Calculations on LiCaSb (lithium calcium antimonide) (space group #186) with r2SCAN meta-GGA (remark: without LO-TO splitting) yield a highest Γ-point phonon frequency of 397 cm⁻¹. With r2SCAN meta-GGA, we obtain for Cd₅S₄Br₂ (space group #115) an effective mass of electrons of 0.23 m₀. With r2SCAN with independent particles and HSE06's gap, at 589 nm, we obtain for YSF (space group #194) a double refraction at 589 nm (if that is longer than the direct-gap wavelength) of 0.082 and a real part of the refractive index at 589 nm (provided the direct gap exceeds the photon energy) of 2.16. Calculations on NaSr₂Sn₃ intermetallic (space group #63) with r2SCAN+rVV10 yield a total magnetic moment per atom of 0.00 μB per atom. Calculations on NaLiIn₅ intermetallic (space group #123) with r2SCAN meta-GGA yield a compression modulus of 35 GPa. With r2SCAN, harmonic, we obtain for WNiB2 (space group Pmma) a band-edge frequency ratio f_upper/f_lower of the first phononic bandgap calculated with r2SCAN (1 if no gap exists) of 1.33, a highest lattice vibrational frequency from the r2SCAN meta-GGA of 795 cm⁻¹, a r2SCAN frequency of the lowest optical mode at Γ (negative values denote imaginary frequencies) of 138 cm⁻¹, an average vibrational frequency of Ni (r2SCAN) of 197 cm⁻¹, a single-axis r.m.s. atomic displacement √⟨u²⟩ of Ni at T = 298 K (r2SCAN meta-GGA) of 0.066 angstrom and a single-axis r.m.s. atomic displacement √⟨u²⟩ of Ni at T = 0 K (r2SCAN meta-GGA) of 0.0398 angstrom. Calculations on CdSbBr₂ (space group #164) with HSE06 hybrid DFT yield a theoretical E_g^dir of 1.14 eV. Calculations on ThPt₃B (thorium platinum boride) (space group #99) with DFT (PBEsol) yield an ω_log of 14.0 meV, a λ_L (clean limit) of 53 nm, a ξ_0 (clean limit) of 928 nm and a product λ⟨ω²⟩ of EPC constant and mean square phonon frequency of 260 meV². With r2SCAN+D4, we obtain for GaPBr₄Cl₄ (space group #82) a V/N of 32.2 Å^3/atom. Calculations on Mg₂PdP (magnesium palladium phosphide) (space group #225) with r2SCAN meta-GGA yield a theoretical density of 4.72 g/cc, a formation energy with respect to competing phases of 342 meV per atom, an atomization energy per atom of 3.15 eV/atom and a density of states at the Fermi energy of 0.36 per eV per atom. With r2SCAN meta-GGA, we obtain for CaCu2P2 (space group I4/mmm) a theoretical band gap E_g of 0.00 eV. Calculations on KBOF₂ (space group #14) with r2SCAN+rVV10 yield a V/N of 12.8 Å^3/atom. Experiment gives it a volume of 13.36 Å³/atom (296 K, diffraction). With optB86b-vdW, an upper bound, we obtain for Ge₂BrCl₃ (space group #11) a stabilisation energy of the polar phase relative to the non-polar reference of 0.0 meV per atom and a polarization switching barrier of 0.0 meV per atom. Calculations on KCdAs (space group P4/nmm) with r2SCAN+rVV10 yield a V/N of 26.9 Å^3/atom. With r2SCAN+rVV10, we obtain for TlOCl (space group #59) a V/N of 20.9 Å^3/atom. Calculations on K₂Ag₃Cl (potassium silver chloride) (space group #150) with r2SCAN, from the optical spectrum yield a ħω_p (Drude) of 4.87 eV. Calculations on LiBiSeBr₂ (space group #63) with r2SCAN+D4 yield a total magnetic moment per atom of 0.00 μB per atom. With r2SCAN meta-GGA, we obtain for LiCa2Pt2 (space group Immm) a theoretical density of 7.64 g/cc, a formation energy with respect to competing phases of -26 meV per atom, an atomization energy per atom of 4.31 eV/atom and a density of states at the Fermi energy of 0.31 per eV per atom. With r2SCAN meta-GGA, we obtain for Ti₂Fe₃Sb₂ (titanium iron antimonide) (space group #160) a formation enthalpy of -0.22 eV/atom. With r2SCAN meta-GGA, we obtain for CsK₂As₇P₄ (space group #1) a theoretical density of 3.20 g/cc, a formation energy with respect to competing phases of 43 meV per atom and an atomization energy per atom of 2.91 eV/atom. Calculations on BaAgSb (barium silver antimonide) (space group #194) with r2SCAN+rVV10 yield a m*_DOS,e of 0.976 m₀, a minimum directional electron effective mass of 0.22 m₀, an electron effective mass in the heaviest direction of 0.989 m₀, a CB to CB+1 separation ΔE at the CBM k-point of 0.22 eV, a valence-band DOS effective mass of 0.306 m₀ and an effective hole mass m_h* along the direction of smallest mass of 0.118 m₀. Calculations on CdAs₂ (cadmium arsenide) (space group #98) with HSE06 hybrid DFT yield a theoretical E_g^dir of 1.50 eV. With HSE06 hybrid DFT, we obtain for NaZnScSe3 (space group Pnma) a theoretical band gap E_g of 2.49 eV. With HSE06 hybrid DFT, we obtain for CsCu2I3 (space group Cmcm) a theoretical band gap E_g of 3.21 eV.